Calculated properties

titanium arsenide (Ti2As) (P-62m)
functional: GGA-PBEsol
remark: doubtful
resistivity from phonons at 300 K (in the basal plane): 205.1 μΩ cm
resistivity from phonons at 300 K (along c): 288.5 μΩ cm
electron-phonon coupling constant λ: 1.053
electrons' mean free path at 300 K: 1.468 nm

barium chromium nickel arsenide (BaCrNiAs2) (I-4m2)
functional: optPBE-vdW
magnetic moment: 0.40 μB per atom

hafnium nickel silicide (HfNi2Si2) (I4/mmm), pressurized to 10 GPa
functional: GGA-PBEsol
remark: without LO-TO splitting
highest zone-center phonon: 564 cm⁻¹

ordered Cd0.2Zn0.8Se0.8Te0.2 (R3m), -1.6% isotropic strain within the (11-20) plane
functional: r²SCAN
lowest optical phonon at the zone centre (negative if imaginary): 23.50 cm⁻¹

K2BaSrI6 (C2/m)
functional: r2SCAN+rVV10+SOC
volume: 44.6 Å³ per atom

magnesium thorium bromide (MgThBr6) (P-31m)
functional: HSE06+D3(BJ)
elastic constant C33: 67.74 GPa
elastic constant C44: 1.82 GPa
highest zone-centre vibration of the computed cell: 307.6 cm⁻¹
Poisson's ratio (Hill average): 0.302

Pb2SeTe (Pmm2), +2.4% uniaxial strain along [010], other dimensions held
functional: GFN1-xTB (tight binding)
lowest optical phonon at the zone centre (negative if imaginary): -79.51 cm⁻¹

BaRhCoP2 (I-4m2)
functional: DFT-LDA
remark: doubtful: it includes the strain energy of another functional's geometry
formation energy: -0.94 eV per atom

beryllium mercury magnesium selenide (BeHgMgSe3) (Imm2)
functional: GGA-PBEsol
electron effective mass: 0.12 electron masses

hcp nickel, under +3% shear between [1-100] and [11-20]
functional: r2SCAN+rVV10
density of states within about 0.2 eV of the Fermi level: 1.474 states/eV per atom
mean Fermi velocity: 2.622 10⁵ m/s
spin polarisation near the Fermi level: -80.29 %
largest spin moment on one atom: 0.696 μB
experiment: unstrained Ni (fcc, Fm-3m): ordered moment 0.6 μB (for Ni, 0 K, neutron diffraction)

ordered GeS1.5Se0.5 (Pm)
functional: DFT-LDA
remark: without LO-TO splitting
highest zone-center phonon: 377 cm⁻¹

D03 Fe3Ga (Fm-3m), at 4 GPa
functional: r²SCAN
calculated band gap: 0.00 eV

AlGa3N3P (Cm)
functional: HSE
calculated band gap: 0.51 eV

epsilon-diindium trisulfide, under +4.5% shear between [0001] and [1-100]
functional: HSE
calculated band gap: 1.46 eV
experiment: unstrained In2S3 (β, I41/amd): band gap 2.1 eV (indirect)

tin telluride (SnTe3) (P4/mmm)
functional: GGA-PBEsol
bulk modulus: 51 GPa

TiZrNi (I4mm)
functional: GGA-PBEsol
formation energy: -0.28 eV per atom

Ti-Ir-Zn-Cu compound TiIrZnCu (F-43m)
functional: rMS-RPBEl
volume: 13.9 Å³ per atom

Ca-Mg-Ga compound Ca3Mg3Ga2 (P-62m)
functional: PET-OMAD-S (machine-learned potential)
remark: without LO-TO splitting
highest zone-center phonon: 208 cm⁻¹

cesium chloride (CsCl3) (R-3m)
functional: GGA-PBEsol
remark: without LO-TO splitting
highest zone-center phonon: 271 cm⁻¹

lithium tin iodide (LiSn2I5) (C2)
functional: GGA-PBEsol
mean distance from the I site to its first shell of neighbours: 3.074 Å

ordered Ga0.4Al0.6As (Cm), -1.6% uniaxial strain parallel to [100]
functional: HSE
volume: 22.7 Å³ per atom

Sc2SnSe3S (Cm)
functional: r2SCAN+SOC
hole mass (harmonic mean over directions): 0.570 m_e
energy of mixing from Sc2SnSe4 and Sc2SnS4 in the C2/m structure: -3.220 meV/atom

Ba-Zn compound Ba4Zn (I4/mmm)
functional: DFT-LDA
calculated band gap: 0.00 eV

Ir-Ni compound IrNi7 (Fm-3m)
functional: PET-OMat-S (machine-learned potential)
remark: without LO-TO splitting
highest zone-center phonon: 291 cm⁻¹

tungsten vanadium nitride (WV5N3) (P3m1)
functional: r²SCAN
density: 8.268 g/cm³
mean distance to the nearest neighbour: 2.016 Å
lattice constant a: 2.827 Å
lattice constant c: 13.94 Å
mean distance from the V site to its 3 nearest neighbours: 1.999 Å

Ba-Lu compound BaLu3 (P4/mmm)
functional: GGA-PBEsol
remark: without LO-TO splitting
highest zone-center phonon: 112 cm⁻¹

Ti4WPd3 (P4/mmm)
functional: r²SCAN
density: 9.196 g/cm³
mean distance to the nearest neighbour: 2.709 Å
lattice constant a: 3.241 Å
lattice constant c: 11.94 Å
mean distance from the W site to its 12 nearest neighbours: 2.867 Å

YNaSSe (Cmmm)
functional: r²SCAN
static dielectric constant: 23.9

InGaTe3 (P21/m)
functional: HISS
calculated band gap: 0.46 eV

Zr2CO (R3m)
functional: r²SCAN
remark: doubtful
resistivity from phonons at 300 K (in the basal plane): 33.29 μΩ cm
resistivity from phonons at 300 K (along c): 75.02 μΩ cm
electron-phonon coupling constant λ: 0.187
electrons' mean free path at 300 K: 11.75 nm

chalcopyrite silver indium disulfide (I-42d), -1% uniaxial strain parallel to [100]
functional: r²SCAN
lowest optical phonon at the zone centre (negative if imaginary): 30.89 cm⁻¹

SiO2 (I-42d), +2% uniaxial strain along [110]
functional: r2SCAN+D3(BJ)
remark: without LO-TO splitting
highest zone-center phonon: 1128 cm⁻¹
experiment: unstrained SiO2 (rutile (stishovite), P42/mnm): highest zone-centre phonon 967 cm⁻¹ (Raman scattering)